Computed values

| Crystal | Space group | System | lab value | Functional | Remark | Result |
|---|---|---|---|---|---|---|
| Sr₂Ca₃LaCu₂Zn₄Si₆ | C2/m, #12 | - | - | r2SCAN | - | V/N 21.7 A^3/atom |
| Li3LuCl6 | C2 | - | - | HSE06 | - | calculated band gap Eg 6.85 eV |
| Mg₃CuAu₉Zn₇ | Pmmm, #47 | - | - | r2SCAN | - | incompressibility 118 GPa |
| Lu2Hf3 | Cmcm | - | - | r2SCAN | - | shear modulus G 47 GPa; Young's modulus E 117 GPa |
| MnFeOsIr | P2₁/m, #11 | - | - | r2SCAN | - | shear modulus G 116 GPa; Young's modulus E 296 GPa |
| La₆Pt₄Sn₃ | I4/mcm, #140 | - | - | r2SCAN | - | density ρ 9.01 g/cm3; energy relative to competing phases 38 meV atom⁻¹; E_coh per atom 5.42 eV/atom; density of states at the Fermi energy 0.80 per eV per atom |
| ordered ScHf₀.₇₅Zr₀.₂₅Fe₄ | P-43m, #215 | (211) facet | - | r2SCAN | - | E_surf 2.36 J/m^2 |
| Pr₂ZnO₄ | P4₂/ncm, #138 | - | - | HSEsol | - | V/N 13.4 A^3/atom |
| RbLa₃Te₄ | P6₃/mmc, #194 | - | - | r2SCAN+rVV10 | - | total magnetic moment per atom 0.00 Bohr magnetons per atom |
| OsSeS | P2₁3, #198 | (100) facet | - | r2SCAN | - | E_surf 1.33 J/m^2 |
| Zr3SnO8 | Ia-3 | - | - | PBEsol | - | formation energy per atom -2.99 eV/atom |
| KTaSeS | P6₃mc, #186 | (10-11) facet | - | r2SCAN+rVV10 | may be polar | E_surf 0.97 J/m^2 |
| perovskite barium zirconium sulfide | - | - | band gap 1.81 eV (distorted perovskite, ceramic, 300 K, photoluminescence) | HSE06 | - | calculated direct band gap 1.57 eV; calculated band-gap energy (incl. SOC) 1.56 eV |
| BeB₂N₂ | P3m1, #156 | - | - | r2SCAN | - | density ρ 3.01 g/cm3; E_coh per atom 5.81 eV/atom |
| Sr₂Rh₃ | R-3m, #166 | (0001) facet | - | r2SCAN | - | E_surf 0.38 J/m^2 |
| CuAu₃ | I-43m, #217 | - | - | r2SCAN | - | incompressibility 152 GPa |
| La2Si | I4/mcm | (211) surface | - | r2SCAN | - | workfunction 2.78 eV |
| LiLaNi | P-62m, #189 | (10-10) facet, no spin | - | r2SCAN | - | workfunction 2.55 eV |
| Rh2TiGe | I4/mmm | - | - | r2SCAN | - | V/N 14.1 A^3/atom |
| YFe₄P₂ | P4₂/mnm, #136 | (100) facet | - | r2SCAN | - | E_surf 1.90 J/m^2 |
| CsCu₂Al₃O₆ | P2₁/m, #11 | - | - | r2SCAN | - | total magnetic moment per atom 0.00 Bohr magnetons per atom |
| AlSbI₄Br₂ | P-1, #2 | Be-for-Al substitution (Be_Al) | - | r2SCAN+rVV10, against HSE06's band edges | - | acceptor ionisation energy (EA − EV) 1.15 eV; depth ΔE of the deepest defect level from the closer of Ec and Ev 1.15 eV |
| BaCuSi | P6₃/mmc, #194 | (10-12) facet | - | r2SCAN | - | workfunction 2.92 eV |
| Mn₂FeN₃ | P6₃/mmc, #194 | - | - | r2SCAN | - | incompressibility 181 GPa |